First-principles data

DFT-r2SCAN run on tetragonal Li2Al5H (space group I-4m2) finished: formation enthalpy = -0.10 eV/atom
G0W0 from r²SCAN run on monoclinic Zr3I2Br4 (space group Cm), start: r²SCAN finished: smallest vertical quasi-particle gap at the G₀W₀ level with an r²SCAN reference = 1.63 eV, offset of the smallest direct gap above the band gap in G0W0 starting from r2SCAN = 0.54 eV
DFT-r2SCAN run on cubic Y2TcH6 (space group Fm-3m), NSP calculation finished: volume per atom = 10.0 Å³/atom
DFT-r2SCAN run on ZnZr(BO3)2 (space group R-3) finished: net spin moment = 0.00 μB/atom
AMSET (r²SCAN's bands fitted to HSE06's, with spin-orbit coupling) run on monoclinic ZrSe2S (space group P21/m), temperature: 300, bands: hse06, carriers: electrons, doping: 19 finished: 1/τ_POP (electrons, pure crystal, 300 K) = 30.4 per ps, AMSET-predicted Seebeck coefficient α at 300 K for 10¹⁹ cm⁻³ electron doping = -253 μV K⁻¹
DFT-r2SCAN run on YCu (space group Cmcm) finished: formation enthalpy = -0.23 eV/atom [observed: YCu (Pm-3m): formation enthalpy -39 kJ/mol]
r²SCAN+rVV10 run on KBiF4 (space group P4/mmm) finished: ρ = 5.57 g/cc, energy above the convex hull of competing phases = 35 meV per atom, energy of cohesion = 3.98 eV/atom
DFT-r2SCAN run on LiBaAuBiAs (space group P4/nmm) finished: volume per atom = 25.6 Å³/atom
DFT-r2SCAN run on orthorhombic RbCaBi (space group Pnma) finished: net spin moment = 0.00 μB/atom
r²SCAN+rVV10 run on tetragonal Rb10CdBr12F48 (space group P422) finished: volume per atom = 18.4 Å³/atom
DFT-r2SCAN run on cubic perovskite SrZrO3 finished: ρ = 5.29 g/cc, energy above the convex hull of competing phases = 40 meV per atom [observed: density 5.48 g/cm³ (cubic perovskite, pycnometry)]
DFT-r2SCAN run on hexagonal La2In (space group P63/mmc) finished: ρ = 6.57 g/cc, energy of cohesion = 3.90 eV/atom
DFT-HSE06 run on tetragonal BaLa2Sn3O10 (space group P4/mmm) finished: computed minimum direct band gap = 4.20 eV, ρ = 6.53 g/cc, energy above the convex hull of competing phases = 175 meV per atom
Boltzmann equation in PET-MAD, on a structure that the potential relaxed and DFT didn't run on RaBrF (space group P4/nmm), temperature: 300 finished: direction-averaged lattice thermal conductivity at 300 K from the phonon BTE with a machine-learning interatomic potential = 0.65 W/m·K, κ_ph at 300 K along the most thermally conductive direction, from the BTE using a machine learning potential (MLP) = 0.80 W/m·K, lattice thermal conductivity along the least conductive direction at 300 K (BTE, machine-learned potential) = 0.36 W/m·K, anisotropy factor κ_lat(max)/κ_lat(min) at T = 300 K from the BTE with MLIP force constants = 2.23, isotropic average of κ_l at 300 K in the absence of isotopic disorder (MLFF-based Boltzmann transport calculation) = 0.65 W/m·K, avg. phonon linewidth/frequency (300 K, BTE, ML potential) = 7.7 %
DFT-PBEsol run on hexagonal LaMgCd (space group P-6m2) finished: formation enthalpy = -0.26 eV/atom
DFT-HSE06 run on cubic Li7NTe2 (space group Fd-3m) finished: net spin moment = 0.00 μB/atom